Formula  Symmetry  Case  Theory  Longitudinal speed of sound in a polycrystal [km/s]  Transverse speed of sound in a polycrystal [km/s]  Elastic Debye temperature [K]  experimental value
HfPd2Al  Fm-3m  on the lattice of HfCu2Al  PET-OMAD-S (machine-learned potential)  5.049  1.851  256.9  unstrained HfPd2Al (Fm-3m): Debye temperature 182 K (polycrystal, calorimetric, T³ term of the low-temperature heat capacity)
cubic mercury telluride  No. 216  at 6 GPa  DFT-PBEsol  3.123  1.116  120.1  HgTe (F-43m) at ambient pressure: longitudinal speed of sound 2.76 km/s (298 K); HgTe (sphalerite, F-43m) at ambient pressure: Debye temperature 142 K (0 K)
NbMo2B6  No. 166  -  DFT-PBE  8.450  4.812  766.4  -
B4PN3  No. 215  -  PET-OMat-S (machine-learned potential)  13.70  8.739  1469  -
L12 ZrAl3  Pm-3m  -  PET-OMat-S (machine-learned potential)  6.786  3.922  500.8  ZrAl3 (I4/mmm): Debye temperature 575 K (from elastic constants, from measured room-temperature elastic constants)
CaAlSiH  No. 156  under biaxial strain of -3% in the (0001) plane  DFT-PBEsol  7.168  4.225  550.8  -
Ca3Tl2Cd  No. 164  -  optB88-vdW  3.085  1.750  188.8  -
zincblende cadmium telluride  No. 216  -  DFT-PBEsol  3.230  1.560  160.5  longitudinal speed of sound 3.4 km/s (zincblende, 300 K), transverse speed of sound 1.7 km/s (zincblende, 300 K), Debye temperature 160 K (calorimetric, limit T to 0 K)
Ru3OsSi4  No. 229  -  DFT-PBEsol  6.686  3.499  503.1  -
cubic antiperovskite Na3OI  -  -  MACE-MPA-0 (machine-learned potential)  4.608  2.843  335.7  -
Al4SbAs3  P-43m  -  PET-OMAD-S (machine-learned potential)  5.274  2.970  339.2  -
InBN2  No. 115  under biaxial strain of -0.5% in the (110) plane  DFT-PBEsol  7.625  4.200  650.6  -
ScNi2Ga  No. 225  -  PET-OMAD-S (machine-learned potential)  5.197  2.452  347.4  -
cubic diamond (carbon)  -  at 4 GPa  PET-OMAD-S (machine-learned potential)  17.33  11.54  2121  C (cubic, Fd-3m) at ambient pressure: longitudinal speed of sound 18.2 km/s; C (diamond, Fd-3m) at ambient pressure: transverse speed of sound 12.8 km/s, Debye temperature 2240 K
AlBP2  No. 115  +2% uniaxial deformation along [100]  DFT-PBEsol  8.950  5.330  698.9  -
Rb4ICl3  No. 221  -  DFT-PBEsol  2.796  1.535  149.9  -
PtCu3  No. 221  -  DFT-PBEsol  4.678  2.184  317.2  -
antifluorite Li2S  Fm-3m  at 5 GPa  PET-OMAD-S (machine-learned potential)  7.823  4.646  641.7  -
InGaN2  P-4m2  -2% biaxial strain in the (110) plane  DFT-PBEsol  6.279  3.260  460.7  -
rock-salt SnTe  Fm-3m  -  DFT (LDA)  3.742  2.202  232.8  longitudinal speed of sound 3.23 km/s (298 K), transverse speed of sound 1838 m/s, Debye temperature 150 K (rock salt, 300 K)
rocksalt titanium carbide  -  -  GFN1-xTB (tight binding)  9.523  5.262  815.7  longitudinal speed of sound 10.09 km/s (ceramic, 96% dense, pulse-echo ultrasonic), transverse speed of sound 6.1 km/s (ceramic, 96% dense, pulse-echo ultrasonic), Debye temperature 935 K (single crystal, 295 K, from elastic constants, ultrasonic coherent pulse/cw velocities along [110])
RuOs3Si4  Im-3m  -  DFT-PBEsol  6.144  3.240  463.4  -
cubic ruthenium ditelluride  -  -  PET-OMAD-S (machine-learned potential)  4.753  2.779  328.4  -
rocksalt strontium oxide  No. 225  at 9 GPa  PET-OMAD-S (machine-learned potential)  6.196  3.330  444.1  SrO (rock salt, Fm-3m) at ambient pressure: longitudinal speed of sound 5.674 km/s (single crystal, 300 K, Hill average from single-crystal constants, ultrasonic pulse), transverse speed of sound 3.435 km/s (single crystal, 298 K, Hill average from single-crystal constants, ultrasonic pulse), Debye temperature 438.5 K (296 K, from elastic constants, Hill average of single-crystal elastic constants, ultrasonic pulse)
3C-gallium phosphide  -  -  PET-OMAD-S (machine-learned potential)  5.771  3.291  400.5  longitudinal speed of sound 6.3 km/s, transverse speed of sound 3.75 km/s, Debye temperature 460 K (zincblende, 0 K)
AlBNP  No. 156  -1% uniaxial deformation along [1-100]  DFT-PBEsol  10.44  6.177  906.3  -
zincblende aluminum antimonide  -  under biaxial strain of +1.5% in the (001) plane  DFT-PBEsol  4.622  2.632  281.6  unstrained AlSb (F-43m): longitudinal speed of sound 4.85 km/s (298 K), transverse speed of sound 2.84 km/s, Debye temperature 292 K (referred to 0 K)
TaWVRu  No. 216  -  MACE-MPA-0 (machine-learned potential)  5.468  2.609  351.3  -
Al2PSb  No. 115  -1% uniaxial deformation along [100]  DFT-PBEsol  5.756  3.195  365.6  -
carobbiite (potassium fluoride)  -  -  DFT-PBE  4.635  2.633  321.3  longitudinal speed of sound 4.63 km/s (rock salt, 300 K, Hill average of single-crystal constants, ultrasonic pulse), transverse speed of sound 2.587 km/s (298 K), Debye temperature 340 K (calorimetric)
half-Heusler MgNiSb  -  -  PET-OMAD-S (machine-learned potential)  4.927  2.762  348.5  -
antifluorite magnesium germanide  No. 225  at 1.5 GPa  DFT-PBE  6.113  3.811  450.5  Mg2Ge (Fm-3m) at ambient pressure: Debye temperature 492 K (from elastic constants measured by sound velocities at 80-300 K)